{"formula": "chalcostibite copper antimony disulfide", "sg": "Pnma", "case": "at 2 GPa", "xc": "DFT (r2SCAN)", "cell length a [Å]": 6.017, "b-axis lattice constant [Å]": 3.758, "lattice parameter c [Å]": 14.32, "ρ_calc [g cm⁻³]": 5.118, "average nearest-neighbor distance [Å]": 2.314, "shortest Cu nearest-neighbour distance [Å]": 2.262, "experiment": "CuSbS2 (Pnma): a = 6.018, b = 3.796, c = 14.495 Å (diffraction, on the paper's own axes); CuSbS2 (chalcostibite, Pnma) at ambient pressure: density = 4.95 g/cm³ (natural mineral)"}
{"formula": "rhombohedral Cr1 F6 Zn1", "sg": "R-3", "case": "-1.2% uniaxial strain along [0001]", "xc": "hybrid DFT (HSE06)", "cell length a [Å]": 5.204, "lattice parameter c [Å]": 13.16, "ρ_calc [g cm⁻³]": 3.734, "average nearest-neighbor distance [Å]": 1.843, "shortest F nearest-neighbour distance [Å]": 1.816, "distance from F to its farthest first-shell neighbor [Å]": 2.030}